* HgMgS2 [Cm, monoclinic]: r2SCAN meta-GGA volume 24 Å³/atom
* Al6Cu2CoRh [P3m1, trigonal], Hg dopant on an Al site (next to 6 Al, 1 Co, 1 Cu and 3 Rh), substituted fraction x = 1/18: r2SCAN meta-GGA density of states within about 0.4 eV of the Fermi level 0.366 states/eV per atom
* RhIrTa [P6_3/mmc, hexagonal], neutral Ir vacancy, calculated in a cell of 36 atoms: r2SCAN meta-GGA mean outward shift of the defect site's first shell of neighbours -0.018 Å, largest shift of a host atom 0.174 Å
* Al3Ga2As3Sb2 [Imm2, orthorhombic]: HSE06 hybrid DFT calculated widest gap near the Fermi level 1.395 eV, calculated gap between filled and empty levels 1.395 eV
* W3TaMo2Al2 [Pmm2]: HSEsol volume 15 Å³/atom
* AuPdCa2 [P2_1/m, monoclinic]: r²SCAN+SOC density of states within about 0.2 eV of the Fermi level 0.357 states/eV per atom
* AlGaAu2Ba [I-4m2, tetragonal], neutral Al-on-Ba antisite defect, relative to the pure elements, supercell of 25 atoms: DFT (PBEsol) formation energy 2.8 eV
* AuHfN [Pmmn, orthorhombic]: DFT (PBEsol) bulk modulus 130 GPa
* Zn2IrSr [R3m, rhombohedral], Pt dopant on an Ir site, substituted fraction x = 1/8: HSE06 hybrid DFT substitution energy -1.3 eV
* TcNa2I6 [R-3, rhombohedral], two-dimensional structure, 1 monolayer: vdW-DF3-opt1 formation energy -0.8 eV/atom
* ZnPd2CoSc4 [R-3m, rhombohedral]: r2SCAN meta-GGA density of states within about 0.4 eV of the Fermi level 0.604 states/eV per atom
* SnIrMnTi [F-43m, cubic]: DFT (PBEsol) (remark: without LO-TO splitting) highest zone-center phonon frequency 240 cm-1
* In4ZrSc5 [P4/mmm, tetragonal]: DFT-LDA calculated band gap 0.0 eV
* HgZn3Te4 [Cm], (010) surface, 6.5 Å film: BEEF-vdW (remark: doubtful: it includes the strain energy of another functional's geometry) surface energy 0.2 J/m2
* Zr2CuSi4 [Cmcm]: EV93 density of states within about 0.4 eV of the Fermi level 0.279 states/eV per atom
* orthorhombic LaScO3 [Pnma]: DFT (PBEsol) lattice constant a 5.773 Å, lattice constant b 8.047 Å, lattice constant c 5.642 Å, density 5.875 g/cm³, mean distance to the nearest neighbour 2.147 Å, mean distance from Sc to its 6 nearest neighbours 2.099 Å; vs measured: a = 5.794, b = 8.095, c = 5.678 Å (295 K, on the paper's own axes), density = 5.786 g/cm³ (perovskite, from unit-cell volume)